Simulation summary

According to SevenNet-0 (machine-learned potential), BaCaRu2O6 [I-42m, No. 121] has a volume of 12.7 Å³ per atom.
At the GFN1-xTB (tight binding) level, Ga3AlPAs3 [Cm, No. 8] (ε_biax = +0.8% in the (010) plane) shows a volume of 23.2 Å³ per atom.
According to GGA-PBEsol, HfWCSi [R3m, No. 160] (uniaxially strained by +2% along [1-100]) has a volume of 14.1 Å³ per atom.
According to GGA-PBEsol, Chevrel-phase Mo6PbS8 has a lattice constant a of 9.081 Å, a lattice constant c of 11.44 Å, a density of 6.338 g/cm³, a mean distance to the nearest neighbour of 2.420 Å, a shortest distance from Mo to its first shell of neighbours of 2.372 Å and a longest distance from Mo to its first shell of neighbours of 2.752 Å. In the lab, it shows a = 9.2, c = 11.43 Å (rhombohedral, hexagonal axes) and a density of 6.18 g/cm³ (Chevrel).
At the PET-MAD-S 1.6 (machine-learned potential) level, Na6CSe [P-6m2, No. 187] shows a lowest optical phonon at the zone centre (negative if imaginary) of -132.8 cm⁻¹.
According to GGA-PBEsol, Sc3GaAlN5 [I4mm, No. 107] has a computed band gap of 0.22 eV.
According to GGA-PBEsol, HfO2 [Pca21, No. 29] (ε_biax = -1% in the (001) plane) has a longest distance from Hf to its first shell of neighbours of 2.201 Å and a strain normal to the (001) plane of 0.675 %.
At the GFN1-xTB (tight binding) level, In5P2As3 [R3m] shows a volume of 27.4 Å³ per atom.
According to GGA-PBEsol, GeSi3O8 [P-4, No. 81] (uniaxially strained by +3% along [100]) has a lattice constant c of 7.357 Å, a density of 2.494 g/cm³, a mean distance to the nearest neighbour of 1.635 Å, a shortest distance from Ge to its first shell of neighbours of 1.734 Å, a longest distance from Ge to its first shell of neighbours of 1.736 Å and a mean transverse strain of 0.161 %.
According to GGA-PBE, TiCoIrAl [Pmmm, No. 47] (+2% (010) biaxial strain, out-of-plane dimension fixed) (remark: doubtful) has an energy relative to the unstrained cell of 14.24 meV/atom.
At the GGA-PBE level, W2MoSi6 [C222, No. 21] (uniaxially strained by +1% along [001]) shows a longest distance from Mo to its first shell of neighbours of 2.687 Å and a mean transverse strain of -0.270 %.
According to MACE-MPA-0 (machine-learned potential), alpha-quartz GeO2 [P3221] has a volume of 14.4 Å³ per atom. Experimentally, it has a volume of 13.53 Å³/atom (diffraction).
At the rVV10 level, Pb2Si6C7Ge [P3m1, No. 156] shows a density of states within about 0.4 eV of the Fermi level of 0.137 states/eV per atom.
At the GGA-PBE level, Zn2InAl3O8 [Cm, No. 8] (ε_biax = -1.5% in the (010) plane) (remark: doubtful) shows a hole mass (harmonic mean over directions) of 1.983 m_e.
According to GGA-PBEsol, tetragonal perovskite BaTiO3 (ε_biax = +0.5% in the (100) plane) has a computed smallest direct gap of 2.244 eV. When unstrained BaTiO3 (P4mm) is measured, the smallest direct gap is 3.05 eV (298 K, optical absorption).
At the r²SCAN level, alpha-WP2 (shear strain of +1.5% between the [010] and [001] directions) shows a mean distance to the nearest neighbour of 2.385 Å, a shortest distance from P to its first shell of neighbours of 2.189 Å and a longest distance from P to its first shell of neighbours of 2.753 Å.
According to GGA-PBEsol, Ag9Pd5 [P3m1, No. 156] (remark: doubtful) has a density of states within about 0.4 eV of the Fermi level of 0.613 states/eV per atom.
At the GGA-PBE level, AlB2-type WB2 [P6/mmm, No. 191] shows a formation energy of -0.09 eV per atom.
At the MS2 level, spinel V3O4 (ε_biax = -1.2% in the (001) plane) shows a density of states within about 0.4 eV of the Fermi level of 0.321 states/eV per atom, a spin polarisation near the Fermi level of 98.13 %, a largest spin moment on one atom of 2.221 μB, an energy relative to the unstrained cell of -12.27 meV/atom and a mean in-plane stress, positive in tension of 0.449 GPa.
At the HSE06@PBE level, Y3Si6N11 [P4bm, No. 100] (under 12 GPa) shows a computed smallest direct gap of 4.622 eV.
At the GGA-PBEsol level, In2O2Te [I4/mmm, No. 139] (at the lattice parameters of Bi2O2Te) shows a computed band gap of 0.00 eV.
At the PBE+D3(BJ) level, ZrHf2S4Se2 [P3m1, No. 156] shows a computed band gap of 0.42 eV.
According to GGA-PBE, Rb3ScI6 [Fm-3m, No. 225] (at the lattice parameters of K3ScI6) has a mean distance to the nearest neighbour of 3.218 Å and a mean distance from the Rb site to its first shell of neighbours of 4.197 Å.
At the AM05 level, InB2AlP4 [Amm2, No. 38] (uniaxially strained by -1% along [001]) shows a hole mass (harmonic mean over directions) of 0.263 m_e.
At the vdW-DF-cx level, MgCdZn2O4 [Amm2, No. 38] shows a lowest optical phonon at the zone centre (negative if imaginary) of 37.14 cm⁻¹.
At the r²SCAN level, CdHgS2 [R3m, No. 160] shows a formation energy of -0.52 eV per atom.
At the non-SCC DFTB (tight binding) level, willemite-II Si3N4 shows a volume of 9.5 Å³ per atom. As measured, Si3N4 (P63/m) has a volume of 10.39 Å³/atom (150 K, diffraction).
At the HSE06@PBE level, Os4GeSi3 [R3] (+1.5% biaxial strain in the (11-20) plane) shows a computed band gap of 0.84 eV.
At the PBE+D3(BJ) level, Hg3S2Te [C2, No. 5] shows a shortest distance from Hg to its first shell of neighbours of 2.383 Å and a longest distance from Hg to its first shell of neighbours of 2.463 Å.
At the GGA-PBEsol level, Ca5OSe4 [I4/mmm] (at 8 GPa) shows a change in volume of -10.98 %.
According to rev-vdW-DF2, MgSO4 [Cmcm] (-1% biaxial strain in the (001) plane) has a mean electron effective mass of 0.49 electron masses.
At the HSE06@PBE level, Ba3O2Se [I4/mmm] shows a computed band gap of 2.69 eV.